Calculations on TaCa$_2$O$_4$ in I4/mmm with r²SCAN yield a volume of 13.5 Å^3/atom. Calculations on Pt$_3$Ta$_2$ in Cmcm with PET-MAD-S 1.6 (machine-learned potential) yield a volume of 16.3 Å^3/atom. Calculations on In$_3$Zn$_2$Ag$_4$Au$_3$ in P3m1 with HSE yield a volume of 19.0 Å^3/atom. Calculations on AgPt$_6$Zr in P4/mmm (+2.4% (001) biaxial strain) with GGA-PBEsol yield a volume of 15.9 Å^3/atom. With GGA-PBEsol, we obtain for Co$_5$MnP in P4/mmm a volume of 10.5 Å^3/atom. Calculations on VAlO3 in P63/mmc with r²SCAN yield a volume of 9.7 Å^3/atom. With HSE, we obtain for Mg2HgZnSeTe3 in Pmm2 a volume of 31.2 Å^3/atom. Calculations on SnBa in P6$_3$/mmc with r²SCAN yield a volume of 43.6 Å^3/atom. Measurements on SnBa (Cmcm) find a volume of 38.53 Å³/atom (diffraction). Calculations on Mo$_2$La$_2$C$_3$ in C2/m with GGA-PBEsol yield a volume of 16.0 Å^3/atom. Calculations on AlP$_5$N$_5$As in P$\bar{6}$m2 with rev-vdW-DF2 yield a volume of 13.4 Å^3/atom. With HSE, we obtain for TiZrHf$_2$N$_4$ in Pmmm a volume of 11.1 Å^3/atom. Calculations on Hg$_4$Cd$_2$S$_5$Se in P3m1 with r²SCAN yield a volume of 26.5 Å^3/atom. Calculations on 87R-silicon carbide (+0.8% (0001) biaxial strain) with PET-OMAD-S+D3(BJ) (machine-learned potential) yield a volume of 10.3 Å^3/atom. As measured, unstrained SiC (R3m) has a volume of 10.35 Å³/atom (diffraction). With rev-vdW-DF2, we obtain for Nb$_3$TiS$_8$ in P$\bar{3}$m1 (-2% (0001) biaxial strain) a volume of 18.3 Å^3/atom. With rev-vdW-DF2, we obtain for TiAg in P4/mmm a volume of 16.6 Å^3/atom. In experiments on it, the volume is 17.17 Å³/atom (diffraction). Calculations on Ag$_4$Au$_3$ in Immm with r²SCAN yield a volume of 17.4 Å^3/atom. Calculations on Zn$_3$Mg$_4$O$_7$ in R3m (-4.5% (11$\bar{2}$0) biaxial strain) with CHGNet 0.3.0 (machine-learned potential) yield a volume of 9.4 Å^3/atom. With SevenNet-0 (machine-learned potential), we obtain for InAl2As3 in Imm2 (+1% uniaxial strain along [001]) a volume of 25.5 Å^3/atom. Calculations on Ca$_2$GeP$_2$ in Cmc2$_1$ with GGA-PBEsol yield a volume of 21.8 Å^3/atom. With MACE-MPA-0 (machine-learned potential), we obtain for AlSrB$_2$O$_6$ in R$\bar{3}$ (pressure: 4 GPa) a volume of 11.0 Å^3/atom. With HSEsol+SOC, we obtain for Al$_2$Cr$_3$MoC$_2$ in P3m1 a volume of 11.1 Å^3/atom. With MACE-MPA-0 (machine-learned potential), we obtain for InCoSc$_3$ in P6$_3$/mmc (uniaxial [1$\bar{1}$00] strain of -1.6%) a volume of 20.7 Å^3/atom. With PET-OMAD-S+D3(BJ) (machine-learned potential), we obtain for C28H16S2 in P21/c (at 1.5 GPa) a volume of 8.7 Å^3/atom. In experiments on C28H16S2 (P21/c) at ambient pressure, the volume is 10.14 Å³/atom (113 K, diffraction). With SevenNet-l3i5 (machine-learned potential), we obtain for Mo$_8$Ni$_2$Ta in C2/m a volume of 15.4 Å^3/atom. With r²SCAN, we obtain for Ir2NiCuAl2 in P4mm (-2.4% uniaxial strain along [110]) a volume of 12.6 Å^3/atom. Calculations on Sn$_3$In$_5$ in P4/mmm with GGA-PBEsol yield a volume of 25.9 Å^3/atom. With PET-MAD-S 1.6 (machine-learned potential), we obtain for Rb$_3$K$_3$H$_4$Cl$_2$ in C2 a volume of 28.2 Å^3/atom. Calculations on Ga$_2$NiTa in P4/mmm with MS2 yield a volume of 14.0 Å^3/atom. Calculations on FeCoO4 in Imm2 with HSE (remark: doubtful) yield a volume of 8.5 Å^3/atom. Calculations on rock-salt ZnS in Fm-3m with GGA-PBEsol yield a volume of 15.8 Å^3/atom. When ZnS (16-layer polytype, P63mc) is measured, the volume is 19.78 Å³/atom (diffraction). Calculations on AgNi$_4$Ca$_2$P$_3$ in P$\bar{4}$m2 with PET-OMat-S (machine-learned potential) yield a volume of 15.3 Å^3/atom. With BLYP, we obtain for CdIn7 in Fm-3m a volume of 30.2 Å^3/atom.